Calculated properties

Q: What does DFT (PBEsol) give for CN3NbTi3 (P4/mmm, tetragonal)?
A: The density of electronic states g(E) within roughly 0.2 eV on either side of the Fermi level is 0.384 states/eV per atom, the isotropic shear modulus μ (Hill approximation) is 205.2 GPa, the Young's modulus E in the Hill approximation is 502.6 GPa, the elastic stiffness c11 is 676.8 GPa, the elastic stiffness c12 is 115.8 GPa and the elastic stiffness c13 is 121.7 GPa.

Q: What does DFT (PBEsol) give for S2TeZn3 (I212121, orthorhombic) (remark: doubtful)?
A: The ε_s is 18.4.

Task: estimate the PET-OMat-S+D3(BJ) (machine-learned potential) result for GaInSe3 (Cmc21, orthorhombic).
Answer: B_0 34 GPa

Q: What does DFT (r2SCAN) give for rock-salt HfC (Fm-3m)?
A: The volume per atom is 12.5 Å^3/atom.

Task: estimate the DFT (PBEsol) result for BaRu2S4O2 (C2).
Answer: B_0 56 GPa

Experiment gives Cu2LiSi (Fm-3m) a volume of 12.04 Å³/atom (diffraction).
Q: What does HSE12s+SOC give for Cu2LiSi (Fm-3m, cubic)?
A: The volume per atom is 12.0 Å^3/atom.

Q: What does DFT (r2SCAN) give for Bi2CaMg2 (P-3m1, trigonal) (remark: without LO-TO splitting)?
A: The ω_max(Γ) is 240 cm^-1.

Q: What does BLYP give for AgIn3Sr2 (Cm, monoclinic) (remark: doubtful: it includes the strain energy of another functional's geometry)?
A: The E_f is -0.44 eV/atom.

Experiment gives unstrained GaSe0.75S0.25 (alloy, P-6m2) a highest zone-centre phonon of 324.9 cm⁻¹ (300 K, Raman scattering).
Task: estimate the SevenNet-0+D3(BJ) (machine-learned potential) result for ordered GaSe0.75S0.25 (P63mc, hexagonal) ((0001) biaxial strain, ε = -1.2%) (remark: without LO-TO splitting).
Answer: ω_max(Γ) 303 cm^-1

Q: What does PBEsol+D4 give for FH2MgRb (P4/mmm, tetragonal) (uniaxially strained by +1.5% along [110])?
A: The ε_s is 8.6.

Q: What does DFT (PBEsol) give for Au2Pd (C2/m, monoclinic)?
A: The volume per atom is 16.1 Å^3/atom.

Task: estimate the optB88-vdW result for Pd2Ni2GeSi (P4mm).
Answer: density of electronic states g(E) within roughly 0.4 eV on either side of the Fermi level 0.212 states/eV per atom

Q: What does DFT (PBEsol) give for Pb7Se8Sn (P4/mmm, tetragonal)?
A: The E_f is -0.52 eV/atom.

Task: estimate the MS-PBEl result for As5Au3In2 (R3m, rhombohedral) (remark: doubtful: it includes the strain energy of another functional's geometry).
Answer: E_f 0.06 eV/atom

Task: estimate the GFN1-xTB (tight binding) result for AsGa4NP2 (I-42m, tetragonal) (+3.6% [110]/[001] shear strain).
Answer: lowest ω_opt(Γ) (< 0 if imaginary) 86.34 cm^-1

Q: What does hybrid DFT (HSE06) give for NbSi2 (niobium disilicide) (Cmcm, orthorhombic) (remark: without LO-TO splitting)?
A: The ω_max(Γ) is 446 cm^-1.

Task: estimate the DFT-LDA result for BiCdSbSn (I212121, orthorhombic).
Answer: E_f 0.06 eV/atom

Task: estimate the DFT (r2SCAN) result for NiPd2Sn (P4/mmm, tetragonal).
Answer: density of electronic states g(E) within roughly 0.4 eV on either side of the Fermi level 0.616 states/eV per atom, isotropic shear modulus μ (Hill approximation) 68.33 GPa, Young's modulus E in the Hill approximation 181.1 GPa, highest Gamma-point phonon wavenumber of the calculated cell 240.1 cm^-1, mixing energy relative to Pd3Sn and Ni3Sn in the Pm-3m structure 44.08 meV/atom and Voigt-Reuss-Hill Poisson ratio ν_VRH 0.325

Q: What does OFR2 give for AgHf2Pd3 (P4mm, tetragonal)?
A: The volume per atom is 16.8 Å^3/atom.

Q: What does DFT (r2SCAN) give for Ca2O4Ti (Pbam, orthorhombic) (remark: doubtful)?
A: The electron effective mass m* is 2.01 m₀.

Task: estimate the MACE-MPA-0 (machine-learned potential) result for GeSe3Sn2 (P3m1, trigonal) ((11-20) in-plane biaxial strain of +1.6%, no out-of-plane cell relaxation) (remark: without LO-TO splitting).
Answer: ω_max(Γ) 168 cm^-1

When AsCu3Se4 (I-42m) is measured, the band gap is 0.88 eV (298 K).
Task: estimate the optB88-vdW result for AsCu3Se4 (I-42m, tetragonal).
Answer: calculated band gap 0.00 eV

Task: estimate the HISS result for BaCaLi2P2 (P-3m1).
Answer: volume per atom 21.9 Å^3/atom

Task: estimate the DFT (PBEsol) result for NiAs-type CuSn (P63/mmc, hexagonal).
Answer: in-plane ρλ product 8.452 10⁻¹⁶ Ω m² and c-axis resistivity–mean free path product 10.04 10⁻¹⁶ Ω m²

Q: What does hybrid DFT (HSE06) give for Se6SnTiZr (R3, rhombohedral)?
A: The electron effective mass m* is 0.56 m₀.

Task: estimate the hybrid DFT (HSE06) result for Ta5Nb (P4/mmm).
Answer: density of electronic states g(E) within roughly 0.2 eV on either side of the Fermi level 1.185 states/eV per atom

Q: What does DFT (PBEsol) give for Ba2Ir (P63mc)?
A: The lowest ω_opt(Γ) (< 0 if imaginary) is 10.84 cm^-1, the 300 K lattice-scattering resistivity in the basal plane is 70.22 μΩ·cm, the e-ph resistivity at 300 K (I ∥ c) is 59.29 μΩ·cm, the electron-phonon coupling parameter is 0.442 and the electron mean free path λ (300 K) is 4.408 nm.

In the lab, unstrained Zr0.5Ti0.5Se2 (P2/m) shows a volume of 23.13 Å³/atom (diffraction).
Q: What does rVV10 give for ordered Zr0.5Ti0.5Se2 (P2/m, monoclinic) ((100) biaxial strain, ε = -3%)?
A: The volume per atom is 23.3 Å^3/atom.

Task: estimate the MACE-MPA-0 (machine-learned potential) result for CSi2Ti6 (P-62m, hexagonal).
Answer: volume per atom 14.1 Å^3/atom

Q: What does optB88-vdW give for HfTiSe4 (P2/m)?
A: The density of electronic states g(E) within roughly 0.2 eV on either side of the Fermi level is 0.204 states/eV per atom.

Task: estimate the DFT (r2SCAN) result for CuLaNiSi2 (I-4m2, tetragonal).
Answer: density of electronic states g(E) within roughly 0.2 eV on either side of the Fermi level 0.422 states/eV per atom, free-carrier plasma energy averaged over all directions 5.151 eV, basal-plane Drude plasma energy ħω_p 4.759 eV, ħω_p,c 5.856 eV, ⟨ρλ⟩ (orientational average) 12.15 10⁻¹⁶ Ω m² and in-plane ρλ product 14.04 10⁻¹⁶ Ω m²

Task: estimate the PET-OMat-S (machine-learned potential) result for MnPdSi2Sr (F222, orthorhombic).
Answer: volume per atom 17.7 Å^3/atom